According to rev-vdW-DF2, S_Te^0 in trigonal TaWS3Te (P3m1) (24-atom cell) (remark: doubtful) has a DOS within ~0.4 eV of EF of 0.375 states/eV per atom.
At the GGA-PBE level, monoclinic La4S5O(010) surface (Cm) (8.6 Å film) shows an average distance from each atom to its closest neighbor of 2.601 Å, an extent of the slab's atomic coordinates along the surface normal of 7.899 Å and a smallest interatomic separation of 2.010 Å.
At the r²SCAN level, the (001) surface of CoNiGeSi (P21/m) (11.7 Å film) shows a DOS within ~0.2 eV of EF of 0.431 states/eV per atom.
According to HSE06@PBE, zincblende cadmium(II) telluride (F-43m) has a calculated band gap of 1.5 eV. Experimentally, it has a band gap of 1.45 eV (cubic).
At the GGA-PBE level, the (11-20) surface of In2BAs3 (P3m1) (6.1 Å film) shows an electron affinity χ of 4.3 eV.
According to HSE06@PBE, a sheet of BiSbTe3 (R3m) (2 layers) (remark: doubtful) has an electron affinity χ of 4.1 eV.
According to r2SCAN+rVV10, a freestanding sheet of rhombohedral GeBiSbTe4 (R3m) (1 layer) (remark: doubtful) has an electron affinity χ of 4.2 eV.
At the revTPSS level, a neutral Fe vacancy in FeAl6 (Cmcm) (28-atom cell) shows a DOS within ~0.4 eV of EF of 0.411 states/eV per atom.
At the PBE0@PBE level, rhombohedral Zn2SeTe(11-20) surface (R3m) (8.4 Å film) shows a calculated minimum direct band gap of 3.199 eV. In the lab, bulk ZnSe0.5Te0.5 (alloy, F-43m) shows a band gap of 2.3 eV.
At the GGA-PBE level, hexagonal LiTlGe(10-10) surface (P6_3mc) (7.8 Å film) shows a DOS within ~0.2 eV of EF of 0.312 states/eV per atom.
At the HSEsol level, GeSb2SeTe3 (R3m) (remark: doubtful: the step to a band edge, which was taken from another method's bands, may not hold here) shows a calculated band gap of 0.2 eV.
At the PBE+D3(BJ) level, Te_Se (site 1 of 3) in trigonal HfSSe (P3m1) (1 in 12) shows a calculated gap between the highest occupied and lowest unoccupied levels of 0.000 eV.
According to PBE+D3(BJ), a freestanding sheet of rhombohedral TaSeTe (R3m) (3 layers) has a DOS within ~0.2 eV of EF of 0.866 states/eV per atom.
At the GGA-PBEsol level, TiP-type HfAs(11-20) surface (7.5 Å film) shows a surface formation energy of 1.6 J m-2.
According to HSE06@PBE, orthorhombic MgZn2O3(010) surface (Imm2) (4.8 Å film) has a calculated minimum direct band gap of 3.960 eV. Experimentally, MgZn2O3 (alloy, P63mc) has a band gap of 3.99 eV (film, optical transmission).
At the GGA-PBE level, V_O^0 in 2H delafossite copper indium oxide (32-atom cell, from the pure elements) shows a formation energy of 3.7 eV.